B6 Hf2 Re1 (space group P6/mmm)
functional: r²SCAN
atomic volume: 9.4 Å³/atom

CsRbBr2 (space group R-3m)
functional: r²SCAN
atomic volume: 45.1 Å³/atom

ordered Li₃Sb₀.₅As₀.₅ (space group I4₁/amd)
functional: r²SCANh
atomic volume: 15.9 Å³/atom

LaIrGa (space group P4/nmm)
functional: GGA-PBE
atomic volume: 22.8 Å³/atom

Hg3CoO2F6 (space group R-3m)
functional: r²SCAN+rVV10
atomic volume: 13.4 Å³/atom

Ba2 Mg2 O10 Ti3 (space group P4/mmm)
functional: GGA-PBE
atomic volume: 11.8 Å³/atom

Br2 Ra2 Se1 (space group P3̄m1)
functional: r²SCAN+rVV10
atomic volume: 39.5 Å³/atom

Ba(IO3)2 (space group Pa-3)
functional: HSEsol
atomic volume: 22.6 Å³/atom

WMoF6 (space group P21/c)
functional: r²SCAN
atomic volume: 14.2 Å³/atom

Bi1 Mg4 Pd3 (space group R3̄m)
functional: r²SCAN
atomic volume: 19.3 Å³/atom

copper germanium selenide (Cu₂GeSe₃) (space group P1)
functional: r²SCAN
atomic volume: 21.7 Å³/atom
experimental value: Cu2GeSe3 (Cc): volume = 21.48 Å³/atom (293 K, diffraction)

KZnIr2O6 (space group P-31m)
functional: r²SCAN
atomic volume: 15.5 Å³/atom

CaMg(CO3)2 (space group R32)
functional: r²SCAN
atomic volume: 10.9 Å³/atom
experimental value: CaMg(CO3)2 (R-3): volume = 10.71 Å³/atom (diffraction)

LiLuMgAs2 (space group P3m1)
functional: r²SCAN
atomic volume: 20.8 Å³/atom

Mn4 O12 Pb1 Sr3 (space group Im3̄m)
functional: r²SCAN+U
atomic volume: 11.0 Å³/atom

Ni2 Sc1 Si3 (space group I4/mmm)
functional: GGA-PBE
atomic volume: 14.3 Å³/atom